## KNi₄O₅F (Cmmm)
DFT (r2SCAN) results
largest spin moment on one atom: 1.490 μB

## molysite (ferric chloride) (R3̄)
hybrid DFT (HSE06) results
remark: not the ground state
largest spin moment on one atom: 4.166 μB
experimental value: ordered moment = 4.3 μB (for Fe, 4.2 K, neutron diffraction)

## MgVF₆ (C2/m), (100) in-plane biaxial strain of +2%, no out-of-plane cell relaxation
HISS results
largest spin moment on one atom: 0.833 μB

## TiNiPb (F-43m), on the lattice of TiPtPb
SCAN+rVV10 results
largest spin moment on one atom: 0.000 μB

## Pd₂CrTe₄ (C2/m), spin spiral with a rotation angle of 90°
hybrid DFT (HSE06) results
largest spin moment on one atom: 3.309 μB

## CrAl (Fd-3m), +3% biaxial strain in the (110) plane, other dimensions held
DFT (PBEsol) results
largest spin moment on one atom: 1.721 μB
magnetocrystalline anisotropy (positive for an easy axis): -0.002 meV/atom
magnetocrystalline anisotropy per volume (positive for an easy axis): -0.027 MJ/m³
orbital moment of the most magnetic element: -0.007 μB
energy relative to the unstrained cell: 20.79 meV/atom

## CaCoS₂O₈ (C2/m), [100] axis strained uniaxially by +1%
r2SCANh results
largest spin moment on one atom: 2.774 μB

## nickel molybdate (Cmcm), spin spiral with a rotation angle of 90°
DFT (PBEsol) results
largest spin moment on one atom: 1.486 μB
energy relative to the parallel start: -15.91 meV per Ni atom
experimental value: NiMoO4 (C2/m): ordered moment = 1.45 μB (for Ni, 1.5 K, neutron powder diffraction)

## pentavanadium octasulfide (C2/m), biaxial ε_∥ = +0.5%, (100) plane
hybrid DFT (HSE06) results
largest spin moment on one atom: 1.963 μB
experimental value: unstrained V5S8 (C2/m): ordered moment = 1.5 μB (for V, neutron diffraction)

## neodymium cuprate (I4/mmm), at 6 GPa
hybrid DFT (HSE06) results
remark: doubtful
largest spin moment on one atom: 2.815 μB
experimental value: Nd2CuO4 (I4/mmm): ordered moment = 1.3 μB (for Nd, roughly, at 0.4 K, by neutron scattering, on a single crystal)

## Ag₂MnGeS₄ (I4̄), spin spiral with a rotation angle of 120°
DFT (PBEsol) results
largest spin moment on one atom: 4.068 μB
energy relative to the parallel start: -19.59 meV per Mn atom

## Fe₈GaP₄ (I4/m)
hybrid DFT (HSE06) results
largest spin moment on one atom: 2.882 μB

## VOI (P2/c)
hybrid DFT (HSE06) results
largest spin moment on one atom: 1.637 μB

## CuMnO₂ (P1̄), [100] axis strained uniaxially by -2%
hybrid DFT (HSE06) results
largest spin moment on one atom: 3.754 μB
energy relative to the unstrained cell: 4.027 meV/atom
uniaxial stress, positive in tension: -5.223 GPa
experimental value: unstrained CuMnO2 (triclinic, magnetically ordered, P-1): ordered moment = 3.05 μB (powder, for Mn, earlier neutron diffraction)

## GdVO4 (I41/amd)
LDA+U+SOC results
largest spin moment on one atom: 6.811 μB
largest orbital moment on one atom, in size: 0.013 μB

## TaFeAgO₆ (P312)
hybrid DFT (HSE06) results
largest spin moment on one atom: 3.102 μB

## Li₂InNiF₈ (Cmmm), at 6 GPa
HSE12 results
largest spin moment on one atom: 0.907 μB

## iron(III) iodide (P6₃/mcm), lattice fixed to that of RuI₃
PBEsol+SOC results
largest spin moment on one atom: 3.317 μB
largest orbital moment on one atom, in size: 0.181 μB

## BaYb₂NiO₅ (Immm), [001] axis strained uniaxially by +0.75%
DFT (r2SCAN) results
remark: 4f moments left out
largest spin moment on one atom: 1.641 μB
energy relative to the unstrained cell: 0.415 meV/atom
uniaxial stress, positive in tension: 1.500 GPa

## TlAgMnSnCl6 (R3), on the lattice of TlAgMnSnBr6
DFT-LDA results
largest spin moment on one atom: 4.248 μB

## MoPO5 (C2/c), at 2 GPa
DFT (r2SCAN) results
largest spin moment on one atom: 0.946 μB

## KCoF3 (P4/mmm)
SCAN results
largest spin moment on one atom: 2.752 μB
experimental value: ordered moment = 3.33 μB (powder, for Co, neutron diffraction)

## Ba₂VO₃H (Immm), at 6 GPa
DFT (r2SCAN) results
remark: doubtful: the result may have an error that comes from the set-up or the analysis
largest spin moment on one atom: 1.445 μB

## MnS2 (P63mc), spins 90° spiral
DFT-LDA results
largest spin moment on one atom: 2.169 μB
energy relative to the parallel start: -4.226 meV per Mn atom
experimental value: MnS2 (pyrite, Pa-3): ordered moment = 5 μB (for Mn)